Calculated properties

## Y2NiSiO6 (space group #123)
PET-OMat-S (machine-learned potential) results
remark: without LO-TO splitting
highest optical phonon frequency at Γ: 892 cm^-1

## ScGe2SbS5 (space group #156)
DFT (LDA) results
atomic volume: 20.2 Å³/atom

## In4SeS3 (space group #1), (001) in-plane biaxial strain of -1.5%
PBE+D3(BJ) results
harmonic average of the effective mass of holes over crystal directions: 0.288 m₀
E(ε) − E(0): 2.124 meV/atom
mean in-plane stress σ_∥ (positive = tensile): -0.923 GPa

## K10N3Br (space group #187)
PW91 results
lowest optical phonon frequency at Γ (imaginary shown as negative): -39.10 cm^-1

## WRh (space group P4/mmm)
DFT-PBE results
atomic volume: 14.9 Å³/atom

## Pb2TiSnO6 (space group #38)
DFT-PBEsol results
atomic volume: 13.1 Å³/atom

## CoSi (space group #225)
DFT-PBEsol results
density: 5.851 g cm⁻³
average distance from each atom to its closest neighbor: 2.311 angstrom
lattice parameter a: 4.623 angstrom
shortest interatomic distance involving Co: 2.311 angstrom
observed: CoSi (FeSi type, P213): density 6.506 g/cm³

## Ti4ZnSnN2 (space group #187), +1% (0001) biaxial strain, out-of-plane dimension fixed
optB86b-vdW results
calculated E_gap: 0.00 eV

## zinc-blende CdTe, uniaxially strained by +1.6% along [001]
DFT-PBE results
density: 5.538 g cm⁻³
average distance from each atom to its closest neighbor: 2.859 angstrom
minimum first-shell coordination distance d_min of Te: 2.859 angstrom
largest Te–ligand distance in the first coordination shell: 2.859 angstrom
average transverse strain: -0.617 %
observed: unstrained CdTe (zincblende, F-43m): density 5.87 g/cm³

## Bi3Sb5 (space group Cm), Cm order with 42% unlike pairs
DFT-PBE results
atomic volume: 34.0 Å³/atom

## TiNbC2 (space group #123)
DFT-PBE results
DOS within ~0.4 eV of E_F: 0.325 states/eV per atom

## HfSeTe (space group #156), uniaxially strained by -1.5% along [1-100]
PBE+D3(BJ) results
DOS within ~0.2 eV of E_F: 0.235 states/eV per atom
mean Fermi speed: 4.445 10⁵ m/s
E(ε) − E(0): 1.571 meV/atom
uniaxial stress σ (positive in tension): -1.187 GPa

## CdZnW2O8 (space group #3), uniaxially strained by +1.2% along [100]
DFT-PBE results
E(ε) − E(0): 0.660 meV/atom
uniaxial stress σ (positive in tension): 1.443 GPa

## Cd4ZnTe5 (space group Imm2)
GLLB-SC results
calculated minimum direct band gap: 1.373 eV
observed: Cd4ZnTe5 (alloy, F-43m): band gap 1.57 eV (300 K, optical transmission cut-on)

## LuTaO4 (space group #115)
PET-OMAD-S (machine-learned potential) results
atomic volume: 11.1 Å³/atom
observed: LuTaO4 (P2/c): volume 11.92 Å³/atom (diffraction)

## MoTe2, sheet, +6% uniaxial strain along a shortest lattice vector, other dimensions held
DFT-PBE results
WF: 4.78 eV